DFT results

Calculations on monoclinic LaBiMn2O6 (#9) with r²SCAN+U yield a net magnetic moment of 0.80 μB per atom.
Calculations on IrSiP (Pmn21) with DFT-r2SCAN yield a formation energy of -0.64 eV per atom.
Calculations on WMnSi (Cmcm) with DFT-r2SCAN yield a net magnetic moment of 0.00 μB per atom.
Calculations on monticellite (calcium magnesium orthosilicate) (#62) with DFT-r2SCAN yield an electronic permittivity by r2SCAN of 2.75.
With r²SCAN+rVV10, we obtain for NaFe2F6 (Cm) a net magnetic moment of 0.00 μB per atom.
With DFT-r2SCAN, we obtain for tetragonal CsLi2BP2 (#139) a net magnetic moment of 0.00 μB per atom.
With DFT-PBE, we obtain for VMn (Pm-3m) a shear modulus of 122 GPa and a Young's modulus of 314 GPa.
With DFT-PBE, we obtain for silicon (Si) a volume of 20.5 Å³ per atom. Experimentally, it has a volume of 20.02 Å³/atom (298 K, diffraction).